Computed values

Q: What does r²SCAN+U give for Pb₂MnWO₆ [Pnma]?
A: The V/N is 13.8 Å3/atom.

Q: What does r2SCAN meta-GGA give for ScCo₄Ag [F4̄3m]?
A: The V/N is 13.4 Å3/atom.

Q: What does r2SCAN meta-GGA give for Sr₃In₂Al₂ [Immm]?
A: The V/N is 32.6 Å3/atom.

Q: What does r²SCAN+U give for Fe₃O₂(BO₃) [Pnma]?
A: The V/N is 10.0 Å3/atom.
In experiments on Fe3O2(BO3) (Pbam), the volume is 10.14 Å³/atom (diffraction).

Q: What does r2SCAN meta-GGA give for Sr₃Cu₄Au₂ [C2/m]?
A: The V/N is 23.2 Å3/atom.

Q: What does r2SCAN meta-GGA give for Mg2Pt2In [C2/c]?
A: The V/N is 18.5 Å3/atom.

Q: What does r²SCAN+rVV10 give for La₇AuBr₁₂ [P1̄]?
A: The V/N is 34.7 Å3/atom.

Task: estimate the r2SCAN meta-GGA result for ordered Ni₂Ge₀.₅Si₀.₅ [Pnma].
Answer: V/N 11.5 Å3/atom

Task: estimate the r²SCAN+rVV10 result for C₁₁H₁₅LaO₁₀ [P1̄].
Answer: V/N 9.5 Å3/atom

Task: estimate the r2SCAN meta-GGA result for SrMgAg₂ [R3̄m].
Answer: V/N 26.2 Å3/atom

Task: estimate the r²SCAN+rVV10 result for KNa₂RhBr₆ [R3].
Answer: V/N 29.1 Å3/atom

Task: estimate the r²SCAN+rVV10 result for Rb₅SrBr₆ [C2/m].
Answer: V/N 40.8 Å3/atom

Q: What does r2SCAN meta-GGA give for ScTi₃Sn₂C₂ [P3m1]?
A: The V/N is 15.6 Å3/atom.

Q: What does r2SCAN meta-GGA give for VBAsO [P4/nmm]?
A: The V/N is 13.7 Å3/atom.

Q: What does r²SCAN+rVV10 give for CsKSn2Sb2 [P3m1]?
A: The V/N is 38.3 Å3/atom.

Task: estimate the r²SCAN+rVV10 result for BaSr₂As₆ [Cmmm].
Answer: V/N 27.0 Å3/atom

Q: What does r²SCAN+rVV10 give for CsAuSiSe₃ [C2/m]?
A: The V/N is 31.2 Å3/atom.

Task: estimate the r²SCAN+rVV10 result for LiTlO [R3̄m].
Answer: V/N 15.1 Å3/atom

Q: What does r2SCAN meta-GGA give for Sc3RhIr2 [P4/mmm]?
A: The V/N is 16.6 Å3/atom.

Task: estimate the r2SCAN meta-GGA result for Ti4Mo3 [C2/m].
Answer: V/N 16.1 Å3/atom

Q: What does r2SCAN meta-GGA give for ZrFe4Rh [F-43m]?
A: The V/N is 13.7 Å3/atom.

Q: What does r2SCAN meta-GGA give for Mg₅Rh₂ [Ibam]?
A: The V/N is 17.7 Å3/atom.
Measurements on Mg5Rh2 (P63/mmc) find a volume of 18.09 Å³/atom (diffraction).

Q: What does r2SCAN meta-GGA give for BaPd₂Al₉ [P6/mmm]?
A: The V/N is 19.4 Å3/atom.

Q: What does r2SCAN meta-GGA give for CuSe2 [Pnnm]?
A: The V/N is 19.6 Å3/atom.
As measured, it has a volume of 20.40 Å³/atom (diffraction).

Task: estimate the r²SCAN+rVV10 result for KNpS2 [R-3m].
Answer: V/N 27.1 Å3/atom

Q: What does r2SCAN meta-GGA give for Au2SiBi [R-3m]?
A: The V/N is 21.1 Å3/atom.

Task: estimate the r2SCAN meta-GGA result for Ca₃In₂Ge₄ [C2/m].
Answer: V/N 24.3 Å3/atom

Task: estimate the r2SCAN meta-GGA result for ordered Ta₁.₅Nb₁.₅B₂ [Amm2].
Answer: V/N 12.6 Å3/atom

Task: estimate the r2SCAN meta-GGA result for FeIrS₄ [P2₁/c].
Answer: V/N 14.3 Å3/atom

Q: What does r²SCAN+rVV10 give for KSbBr₆ [P4₂/m]?
A: The V/N is 34.6 Å3/atom.

Task: estimate the r2SCAN meta-GGA result for NbRu₄Al₃ [Pmmm].
Answer: V/N 13.9 Å3/atom

Task: estimate the r2SCAN meta-GGA result for Ag₃Au₄Ga₂ [C2/m].
Answer: V/N 17.2 Å3/atom